Computed values

1. 1T-zirconium(IV) selenide: GGA-PBEsol (remark: without LO-TO splitting) highest zone-center phonon 247 cm⁻¹
2. B1 strontium monoselenide: PBE0 (remark: without LO-TO splitting) highest zone-center phonon 134 cm⁻¹; vs measured: zone-centre TO phonon 141 cm⁻¹
3. rutile magnesium difluoride in P4₂/mnm: SCAN (remark: without LO-TO splitting) highest zone-center phonon 527 cm⁻¹; vs measured: highest zone-centre phonon 515 cm⁻¹ (polarized Raman scattering at room temperature)
4. zinc telluride: GGA-PBEsol (remark: without LO-TO splitting) highest zone-center phonon 181 cm⁻¹; vs measured: highest zone-centre phonon 177 cm⁻¹ (zinc blende, single crystal, 300 K, off-resonance Raman)
5. zinc-blende ZnS: BLYP (remark: without LO-TO splitting) highest zone-center phonon 241 cm⁻¹; vs measured: highest zone-centre phonon 276.9 cm⁻¹ (inelastic neutron scattering at room temperature)
6. rock-salt argentous fluoride in Fm-3m: HSE06+D3 (remark: without LO-TO splitting) highest zone-center phonon 184 cm⁻¹; vs measured: zone-centre TO phonon 5.1 THz (NaCl structure)
7. cobalt triantimonide skutterudite: r²SCANh (remark: without LO-TO splitting) highest zone-center phonon 276 cm⁻¹; vs measured: highest zone-centre phonon 275 cm⁻¹ (skutterudite, infrared-active Fu mode, far-infrared reflection)
8. spinel ZnGa2O4 in Fd-3m: SCAN (remark: without LO-TO splitting) highest zone-center phonon 709 cm⁻¹; vs measured: highest zone-centre phonon 714 cm⁻¹ (Raman)
9. rhombohedral chromic bromide: HSE06+D3 (remark: D3 may have made this false; without LO-TO splitting) highest zone-center phonon 319 cm⁻¹; vs measured: highest zone-centre phonon 278 cm⁻¹ (rhombohedral BiI3 type, single crystal, Raman spectroscopy)
10. Cs2SO4 in Pnma: optB86b-vdW (remark: without LO-TO splitting) highest zone-center phonon 1085 cm⁻¹
11. scheelite SrWO4 in I41/a: AM05 (remark: without LO-TO splitting) highest zone-center phonon 920 cm⁻¹; vs measured: highest zone-centre phonon 921 cm⁻¹ (room-temperature Raman scattering)
12. γ-copper monoiodide: LDA (remark: without LO-TO splitting) highest zone-center phonon 155 cm⁻¹; vs measured: highest zone-centre phonon 126 cm⁻¹ (300 K, inelastic neutron scattering)
13. cubic nickelous oxide: AM05 (remark: without LO-TO splitting) highest zone-center phonon 348 cm⁻¹; vs measured: highest zone-centre phonon 399 cm⁻¹ (at room temperature, by infrared reflectivity, on a single crystal)
14. rock-salt lead monosulfide: PET-OMAD, harmonic, on a structure that the potential relaxed and DFT didn't (remark: without LO-TO splitting) highest zone-center phonon 71 cm⁻¹; vs measured: highest zone-centre phonon 65 cm⁻¹ (at 300 K)
15. 1T-zirconium disulphide: BLYP (remark: it relaxed far from the starting structure; without LO-TO splitting) highest zone-center phonon 313 cm⁻¹; vs measured: highest zone-centre phonon 335 cm⁻¹ (Raman at room temperature)
16. γ-CuBr in F-43m: r²SCAN-L (remark: without LO-TO splitting) highest zone-center phonon 126 cm⁻¹; vs measured: highest zone-centre phonon 138 cm⁻¹ (single crystal, 80 K, Raman)
17. zircon-type lutetium vanadate: rVV10 (remark: without LO-TO splitting) highest zone-center phonon 881 cm⁻¹; vs measured: highest zone-centre phonon 900 cm⁻¹ (single crystal, polarized micro-Raman spectroscopy)
18. elemental silicon: revPBE (remark: without LO-TO splitting) highest zone-center phonon 500 cm⁻¹; vs measured: highest zone-centre phonon 521 cm⁻¹ (at room temperature, by Raman spectroscopy)
19. titanium(III) nitride: AM05 (remark: without LO-TO splitting) highest zone-center phonon 537 cm⁻¹
20. Cs2HfF6 in P-3m1: r²SCAN-L (remark: without LO-TO splitting) highest zone-center phonon 580 cm⁻¹
21. BaMnO3 in P63mc: PBEsol, harmonic, on the crystal relaxed again in that (remark: without LO-TO splitting) highest zone-center phonon 666 cm⁻¹; vs measured: highest zone-centre phonon 663 cm⁻¹ (polycrystal, 300 K, infrared reflectivity)
22. cubic boron monoarsenide in F-43m: r²SCAN+D3 (remark: without LO-TO splitting) highest zone-center phonon 707 cm⁻¹; vs measured: highest zone-centre phonon 698 cm⁻¹ (zinc blende, single crystal, 294 K, Raman spectroscopy)
23. orthorhombic terbium manganite: PBE0 (remark: without LO-TO splitting) highest zone-center phonon 682 cm⁻¹; vs measured: highest zone-centre phonon 612.2 cm⁻¹ (powder, polarized micro-Raman at room temperature)
24. zircon-type ytterbium vanadate: PBE+D3 (remark: without LO-TO splitting) highest zone-center phonon 883 cm⁻¹; vs measured: highest zone-centre phonon 898 cm⁻¹ (Raman)
25. cubic ZrO2 in Fm-3m: LAK (remark: without LO-TO splitting) highest zone-center phonon 564 cm⁻¹; vs measured: ZrO2 (monoclinic, P21/c): highest zone-centre phonon 753 cm⁻¹ (powder, Raman spectroscopy)
26. mohite (dicopper tin trisulfide): BLYP (remark: without LO-TO splitting) highest zone-center phonon 301 cm⁻¹
27. spinel zinc thiochromite in Fd-3m: PBE+D3 (remark: D3 may have made this false; without LO-TO splitting) highest zone-center phonon 380 cm⁻¹
28. B1 lead monotelluride: HSEsol (remark: without LO-TO splitting) highest zone-center phonon 28 cm⁻¹; vs measured: highest zone-centre phonon 31.69 cm⁻¹ (300 K, zone-centre TO phonon)
29. chalcopyrite copper indium disulfide in I-42d: PBE+D3 (remark: without LO-TO splitting) highest zone-center phonon 320 cm⁻¹; vs measured: highest zone-centre phonon 328 cm⁻¹ (infrared spectroscopy)
30. anosovite-type tritantalum pentanitride: vdW-DF2 (remark: without LO-TO splitting) highest zone-center phonon 839 cm⁻¹; vs measured: Ta3N5 (orthorhombic Ta3N5, Cmcm): highest zone-centre phonon 910 cm⁻¹ (film, 300 K, Raman spectroscopy)
31. rutile manganous fluoride in P4₂/mnm: r²SCAN+D3 (remark: D3 may have made this false; without LO-TO splitting) highest zone-center phonon 483 cm⁻¹; vs measured: highest zone-centre phonon 476 cm⁻¹ (polarized Raman scattering at room temperature)
32. aluminium arsenide: BLYP (remark: without LO-TO splitting) highest zone-center phonon 333 cm⁻¹; vs measured: highest zone-centre phonon 363 cm⁻¹ (zinc blende, Raman)